{"formula": "chalcopyrite CdSnAs2", "sg": "No. 122", "xc": "vdW-DF3-opt2", "bulk modulus B [GPa]": 51}
{"formula": "kosmochlor (NaCrSi2O6)", "lab value": "a = 9.572, b = 8.709, c = 5.268 Å (single crystal, single-crystal X-ray diffraction, on the paper's own axes)", "xc": "SCAN", "length of lattice vector a [Å]": 9.565, "cell length b [Å]": 8.689, "lattice constant c [Å]": 5.268, "β [deg]": 107.73}
{"formula": "alpha-CoI2", "xc": "r2SCAN+D4", "volume per atom [Å³ per atom]": 31.2}
{"formula": "MnPS3", "sg": "No. 12", "xc": "BEEF-vdW", "E_form [eV atom⁻¹]": -0.49}
{"formula": "willemite-type Zn2GeO4", "case": "based on the r2SCAN crystal structure", "lab value": "band gap = 4.68 eV", "xc": "mBJ", "theoretical smallest direct gap [eV]": 4.31}
{"formula": "K3YF6", "sg": "No. 14", "xc": "BEEF-vdW", "volume per atom [Å³ per atom]": 20.0}
{"formula": "IrS2", "sg": "No. 62", "lab value": "formation enthalpy = -133.1 kJ/mol (orthorhombic, 298 K)", "xc": "revPBE+D3", "E_form [eV atom⁻¹]": -0.50}
{"formula": "GdSi", "sg": "No. 62", "lab value": "a = 7.973, b = 3.858, c = 5.753 Å (diffraction, on the paper's own axes)", "xc": "vdW-DF3-opt2", "length of lattice vector a [Å]": 7.983, "cell length b [Å]": 3.848, "lattice constant c [Å]": 5.734}
{"formula": "fcc Cs", "lab value": "Cs (Im-3m): volume = 111.66 Å³/atom (78 K, diffraction)", "xc": "BLYP", "volume per atom [Å³ per atom]": 125.1}
{"formula": "Ag8SnSe6", "sg": "No. 31", "lab value": "volume = 22.80 Å³/atom (diffraction)", "xc": "optB86b-vdW", "remark": "it relaxed far from the starting structure", "volume per atom [Å³ per atom]": 22.8}
{"formula": "Na3VB6O13", "sg": "No. 19", "xc": "r2SCANh", "E_form [eV atom⁻¹]": -2.57}
{"formula": "cubic Na2S", "lab value": "a = 6.526 Å (antifluorite)", "xc": "PBE", "length of lattice vector a [Å]": 6.567}